Simulation summary

[DFT-HSE06] CuSr2O2Cl2 (I4/mmm), using the r²SCAN-D3 relaxed structure (remark: on the structure from r²SCAN+D3, of the electrons alone, at long wavelengths): refractive index = 1.94, birefringence = 0.135
[PBEsol-1/2] 2-MnP4, r²SCAN-relaxed geometry: theoretical band gap = 0.62 eV; vs measured: MnP4 (monoclinic 8-layer (8L), C2/c): band gap = 0.28 eV (single crystal, thermal gap, twice the resistivity activation energy, resistivity vs temperature)
[DFT-PBE] eta-carbide-type Ni2Ti4O: bulk modulus = 171 GPa
[OFR2] orthorhombic SiP (Cmc21): formation energy = -0.15 eV/atom; vs measured: formation enthalpy = -61.9 kJ/mol (298 K)
[an optimally tuned hybrid with spin-orbit coupling] RuIn3 (P42/mnm), on the r2SCAN structure: theoretical band gap = 0.39 eV
[revPBE] dimorphite (As4S3) (Pnma) (remark: it relaxed far from the starting structure): theoretical band gap = 2.80 eV
[DFT-r2SCAN] cubic AlSb: volume = 29.5 Å³/atom; vs measured: volume = 28.86 Å³/atom (diffraction)
[HSE06+D3] Pb3Bi2S6 (Cmcm): theoretical least direct gap = 1.10 eV
[vdW-DF2] CoSc2 (I4/mcm): formation energy = -0.33 eV/atom; vs measured: formation enthalpy = -80.2 kJ/mol (give or take 0.02, by direct synthesis calorimetry)
[revPBE] DyAs (Fm-3m): volume = 25.1 Å³/atom; vs measured: volume = 24.14 Å³/atom (diffraction)
[PBE0] antifluorite K2O (Fm-3m): theoretical least direct gap = 4.32 eV
[PBE0] rock-salt CaO: elastic constant C33 = 222 GPa, elastic constant C44 = 81.0 GPa, elastic constant C66 = 81.0 GPa; vs measured: C44 = 80.32 GPa (rock salt, 298 K, sound velocities)
[vdW-DF-cx] InBa3S4Cl (I4/mcm): volume = 27.2 Å³/atom; vs measured: volume = 27.93 Å³/atom (296 K, diffraction)
[B3LYP] chalcopyrite CdSiAs2: theoretical band gap = 1.27 eV; vs measured: band gap = 1.6 eV (chalcopyrite, 298 K)
[QSGW] zinc-blende ZnSe (F-43m), on the r2SCAN structure: theoretical least direct gap = 3.36 eV; vs measured: band gap = 2.67 eV (300 K, direct)
[DFT-HSE06] Rb2In2Te6O16 (P-1): theoretical least direct gap = 4.47 eV
[revPBE+D3] wurtzite MgTe: formation energy = -0.76 eV/atom; vs measured: formation enthalpy = -208 kJ/mol (powder, tabulated experimental enthalpy)
[DFT-PBE] Cr3Si-type AlMo3: formation energy = -0.24 eV/atom
[DD-r²SCANH] CoHoO3 (Pnma), DFT+U geometry obtained with the r2SCAN functional (remark: 4f levels left out): theoretical least direct gap = 2.85 eV
[DFT-PBE] chiolite (Al3Na5F14): lattice constant a = 7.138 Å, lattice constant c = 10.575 Å; vs measured: a = 7.02, c = 10.38 Å (K7_5)
[r²SCAN0] PbCsI2Br (Pnma), r2SCAN+rVV10 optimized structure: theoretical band gap = 3.23 eV
[G0W0@r²SCAN, plus r²SCAN's shift by spin-orbit coupling] ZnCs2Ge3Te8 (P212121), r2SCAN+rVV10 optimized structure: theoretical least direct gap = 1.33 eV; vs measured: band gap = 1.07 eV (orthorhombic)
[r²SCAN0] cubic SiP2O7 (Pa-3): theoretical band gap = 9.35 eV
[optB88-vdW] V5Ge3 (I4/mcm): volume = 13.8 Å³/atom; vs measured: V5Ge3 (P63/mcm): volume = 14.23 Å³/atom (diffraction)